{"formula": "1T-ZrTe2", "sg": "P-3m1", "xc": "r2SCAN+rVV10", "average volume per atom [Å³/atom]": 30.9}
{"formula": "CuNiO2", "sg": "C2/m", "xc": "r2SCAN+U", "average volume per atom [Å³/atom]": 9.3}
{"formula": "Ti2Nb3Te4", "sg": "C2/m", "xc": "r2SCAN", "average volume per atom [Å³/atom]": 21.9}
{"formula": "monoclinic Ga₂Ge₇", "sg": "P2₁/m", "xc": "r2SCAN", "average volume per atom [Å³/atom]": 22.3}
{"formula": "monoclinic Ti₂Ga₂N", "sg": "P2₁/m", "xc": "r2SCAN", "average volume per atom [Å³/atom]": 14.2}
{"formula": "tetragonal ordered Ba₀.₅Sr₀.₅NiO₂", "sg": "I4/mmm", "xc": "r2SCAN", "average volume per atom [Å³/atom]": 13.9}
{"formula": "tetragonal CuI₂", "sg": "P4₂/nmc", "xc": "r2SCAN+rVV10", "average volume per atom [Å³/atom]": 31.9}
{"formula": "orthorhombic WMn₂B₄", "sg": "Immm", "xc": "r2SCAN", "average volume per atom [Å³/atom]": 8.5}
{"formula": "triclinic Bi₂NiO₅", "sg": "P1", "xc": "r2SCAN+U+rVV10", "average volume per atom [Å³/atom]": 12.6}
{"formula": "monoclinic Y₆CrGe", "sg": "P2₁/m", "xc": "r2SCAN", "average volume per atom [Å³/atom]": 29.1}
{"formula": "BeInAl2SiN5", "sg": "P21", "xc": "HSE06", "average volume per atom [Å³/atom]": 10.3}
{"formula": "Ni2ZrO4", "sg": "P41", "xc": "r2SCAN+U", "average volume per atom [Å³/atom]": 11.6}
{"formula": "monoclinic TbInZrS₅", "sg": "C2/m", "xc": "r2SCAN+rVV10", "average volume per atom [Å³/atom]": 22.2}
{"formula": "Ba2NiAlN3", "sg": "Pca21", "xc": "r2SCAN+rVV10", "average volume per atom [Å³/atom]": 17.6}
{"formula": "orthorhombic NaAlTe₂", "sg": "Pmc2₁", "xc": "r2SCAN", "average volume per atom [Å³/atom]": 34.6}
{"formula": "monoclinic BaSrBi₂OSe₄", "sg": "P2₁/m", "xc": "r2SCAN", "average volume per atom [Å³/atom]": 28.4}
{"formula": "orthorhombic Zr₂OSe₃", "sg": "Ibam", "xc": "r2SCAN+rVV10", "average volume per atom [Å³/atom]": 18.8}
{"formula": "tetragonal La₂Yb₂Te₅", "sg": "I4/mmm", "xc": "r2SCAN+rVV10", "average volume per atom [Å³/atom]": 35.4}
{"formula": "orthorhombic SnMo₂O₆", "sg": "Pmn2₁", "xc": "r2SCAN+U+rVV10", "average volume per atom [Å³/atom]": 11.7}
{"formula": "rock-salt AgF", "sg": "Fm-3m", "xc": "r2SCAN", "average volume per atom [Å³/atom]": 14.9, "lab value": "volume = 14.89 Å³/atom (diffraction)"}
{"formula": "orthorhombic Mo₄B", "sg": "Cmcm", "xc": "r2SCAN", "average volume per atom [Å³/atom]": 13.8}
{"formula": "monoclinic Ra₄AcThMo₂O₁₂", "sg": "P2/m", "xc": "HSE06", "average volume per atom [Å³/atom]": 16.6}
{"formula": "cubic Sr₂AuTl", "sg": "Fm3̄m", "xc": "r2SCAN", "average volume per atom [Å³/atom]": 30.4}
{"formula": "Li3As", "sg": "P63/mmc", "xc": "SCAN", "average volume per atom [Å³/atom]": 15.8, "lab value": "volume = 16.27 Å³/atom (diffraction)"}
{"formula": "triclinic BiP₂O₆F", "sg": "P1̄", "xc": "r2SCAN+rVV10", "average volume per atom [Å³/atom]": 13.1}
{"formula": "monoclinic GaHfN₂", "sg": "P2/m", "xc": "r2SCAN", "average volume per atom [Å³/atom]": 15.2}
{"formula": "monoclinic PtWCl₆", "sg": "C2/m", "xc": "HSE06+D3", "average volume per atom [Å³/atom]": 23.8}
{"formula": "rhombohedral Ti₂MnFe₃", "sg": "R3̄m", "xc": "r2SCAN", "average volume per atom [Å³/atom]": 13.5}
{"formula": "orthorhombic CaRu₂O₅", "sg": "Pbam", "xc": "r2SCAN", "average volume per atom [Å³/atom]": 11.5}
{"formula": "trigonal MgInZrN₃", "sg": "P3m1", "xc": "r2SCAN", "average volume per atom [Å³/atom]": 12.7}
{"formula": "wurtzite GeSi", "sg": "P63mc", "xc": "r2SCAN+rVV10", "average volume per atom [Å³/atom]": 21.1}
{"formula": "Ge3O5", "sg": "P21/c", "xc": "r2SCAN", "average volume per atom [Å³/atom]": 10.6}